PBE0@PBE gives rhombohedral Ga2AsBr in No. 160 ((0001)-plane biaxial strain: +0.5%) (remark: doubtful: the step to a band edge, which was taken from another method's bands, may not hold here) a computed Eg of 2.36 eV.

HSE06@PBE gives trigonal Se in P3221 a computed Eg of 1.01 eV. Experimentally, Se (P3221) has a band gap of 1.8 eV (hexagonal selenium, quoted experimental value).

HSE06@PBE predicts that CsPt2Se3 in R-3m has a computed Eg of 1.71 eV.

r²SCAN gives orthorhombic ordered Sn0.25Si0.75C in No. 38 a computed Eg of 1.14 eV.

HSE03 predicts that TiAgAl in P3m1 (on the lattice of TiCuAl) has a computed Eg of 0.00 eV.

LDA predicts that orthorhombic NbAg5Sn2 in No. 25 has a computed Eg of 0.00 eV.

GGA-PBEsol gives monoclinic GaAlO3 (uniaxial strain ε = +3% along [010]) a computed Eg of 2.81 eV. When GaAlO3 (alloy, R-3c) is measured, the band gap is 6.45 eV (film, XPS energy-loss onset).

WC gives rhombohedral CdSiN2 in No. 160 ((0001)-plane biaxial strain: +1%) a computed Eg of 0.00 eV.

PW91 gives cubic Cr3Ge in No. 223 (uniaxial strain ε = -3% along [110]) a computed Eg of 0.00 eV. Experiment gives unstrained Cr3Ge (A15, Pm-3n) a band gap of 0 eV (a metal, no gap).

r²SCAN gives Co3Cu2 in P-3m1 a computed Eg of 0.00 eV.

HSE06@PBE predicts that tetragonal LaSiGeTaO8 in No. 119 (+1.5% biaxial (100) strain at constant perpendicular cell length) has a computed Eg of 4.82 eV.

HSE06@PBE predicts that cubic LiCaSnNbO6 in No. 216 has a computed Eg of 5.56 eV.

r²SCAN gives rhombohedral ScNbPS2 in No. 160 ((0001)-plane biaxial strain: -1.5%) a computed Eg of 0.00 eV.

r²SCAN+rVV10 predicts that rhombohedral Zr4WC5 in No. 166 has a computed Eg of 0.00 eV.

GW (G0W0 from PBEsol) predicts that In3AlP4 in P-43m (+1.2% biaxial strain in the (001) plane) has a computed Eg of 1.58 eV. Measurements on In3AlP4 (alloy, P63mc) find a band gap of 2.05 eV (nanostructure, 300 K, cathodoluminescence).

HSE06 gives rock-salt barium sulfide in No. 225 a computed Eg of 3.23 eV. In the lab, it shows a band gap of 3.8 eV (rock salt).

PBE0@PBE gives β-quartz GeO2 in P6222 (at 4 GPa) a computed Eg of 6.24 eV. As measured, GeO2 (rutile, P42/mnm) at ambient pressure has an optical gap of 5.35 eV (direct-allowed transition).

HSE06 predicts that BAl2N3 in P63mc has a computed Eg of 5.59 eV.

GGA-PBEsol predicts that a sheet of WSSe (+4% uniaxial strain along a shortest lattice vector, other dimensions held) has a computed Eg of 1.53 eV.

GGA-PBEsol predicts that tetragonal Pb3Zr2O7 in No. 139 has a computed Eg of 2.02 eV.

HSE06@PBE predicts that monoclinic AsP4TaO10 in No. 7 has a computed Eg of 3.23 eV.

GGA-PBEsol gives ScNbO4 in P-4m2 a computed Eg of 1.83 eV. When ScNbO4 (monoclinic wolframite-type, P2/c) is measured, the band gap is 4.8 eV (powder, UV-vis diffuse reflectance).

B3PW91 gives hexagonal MoSeTe in No. 186 ((0001)-plane biaxial strain: -1%) a computed Eg of 1.45 eV.

LDA predicts that orthorhombic ordered InTe0.5S0.5 in No. 69 (uniaxial strain ε = +1.6% along [001]) (remark: doubtful: the gap is so narrow that the bands may be crossed or inverted) has a computed Eg of 0.04 eV.

AM05 predicts that body-centered cubic potassium (at p = 3 GPa) has a computed Eg of 0.00 eV. Measurements on K (bcc, Im-3m) at ambient pressure find a band gap of 0 eV (a metal, no gap).

r²SCAN predicts that a freestanding sheet of ordered AlSe0.5S0.5 has a computed Eg of 2.33 eV.

SCAN predicts that orthorhombic TaVNbCN2 in No. 38 ((010)-plane biaxial strain: +3%) has a computed Eg of 0.00 eV.

GGA-PBEsol predicts that NiCoPt2 in Cmmm (+2% biaxial strain in the (010) plane) has a computed Eg of 0.00 eV.

HSE06 predicts that monoclinic ordered Ga0.75Al0.25As in No. 6 (+1.5% [001]/[100] shear strain) has a computed Eg of 1.22 eV. When Ga0.75Al0.25As (alloy, F-43m) is measured, the band gap is 1.81 eV (film, 300 K, direct, reflectivity).

LDA (VWN) gives tetragonal Zn4SSeTe2 in No. 111 a computed Eg of 0.80 eV.

LDA predicts that Pt2CuAl in P4/mmm (-1.5% uniaxial strain along [110]) has a computed Eg of 0.00 eV.

GGA-PBEsol gives Cd4Hg4Te7Se in P3m1 (+1.6% biaxial strain in the (10-10) plane) a computed Eg of 0.00 eV.